DFT results

formula & symmetry & system & functional & V/N [Å³/atom] & observed \\
\hline
Al2Cl7Cu & P-421m, tetragonal & - & r2SCAN+rVV10 & 28 & - \\
INaO4 & P21/c, monoclinic & - & r2SCAN & 13 & INaO4 (I41/a): volume = 14.18 Å³/atom (diffraction) \\
AlCsSe3Sn & Cmc21, orthorhombic & - & PBE & 33 & - \\
AsLiO3 & R3c, rhombohedral & spin polarization neglected & r2SCAN & 9 & AsLiO3 (R-3): volume = 9.48 Å³/atom (diffraction) \\
Gd2NO4U & R3m, rhombohedral & - & r2SCAN & 14 & - \\
NaO6OsRb2 & Fmm2, orthorhombic & - & r2SCAN & 15 & - \\
Cs3Hg4F12 & P4/mmm & - & r2SCAN & 19 & - \\
BiLu3O6 & Ibca, orthorhombic & - & r2SCAN & 15 & - \\
Ac3Cs2SbTe4 & R-3m, rhombohedral & - & r2SCAN+rVV10 & 44 & - \\
Ba3NiS5 & P63/m, hexagonal & - & r2SCAN & 25 & - \\
AuCaI & P4/nmm, tetragonal & - & vdW-DF-cx & 27 & - \\
Cd2F6Pb & Immm, orthorhombic & - & PBE0 & 15 & - \\
FeCrBr6 & R3 & - & r2SCAN+rVV10 & 27 & - \\
Tl2CuCoCl6 & I4/m & - & r2SCAN+U+rVV10 & 23 & - \\
HfMg3O14Pb3S2 & P321, trigonal & - & r2SCAN+rVV10 & 14 & - \\
Ni4RuZr & F-43m, cubic & - & PBEsol & 12 & - \\